DFT results

[AM05] LaCu2 [P6/mmm]: volume = 19.9 Å³ per atom; vs experiment: volume = 20.81 Å³/atom (diffraction)
[HSE06 hybrid DFT] kyawthuite (BiSbO4): calculated band gap = 4.29 eV
[PBE0] Mn3Ta2O8 [I41/a] (remark: in its own antiferromagnetic order): magnetic moment = 0.00 μB per atom
[AM05] Gd5Si3 [P63/mcm]: spin moment of Gd = 7.09 μB
[vdW-DF2] CsGeB3O7 [Pna21]: formation energy = -2.39 eV per atom
[rev-vdW-DF2] O'3-NaNiO2: bulk modulus = 118 GPa; vs experiment: bulk modulus = 119.6 GPa (monoclinic Jahn-Teller distorted layered, 290 K, high-pressure neutron powder diffraction)
[DFT-LDA] KSb [P21/c]: volume = 35.1 Å³ per atom; vs experiment: volume = 37.95 Å³/atom (diffraction)
[rev-vdW-DF2] SrFe2As2 [I4/mmm]: lattice constant a = 3.905 Å, lattice constant c = 12.040 Å; vs experiment: a = 3.924, c = 12.364 Å (diffraction)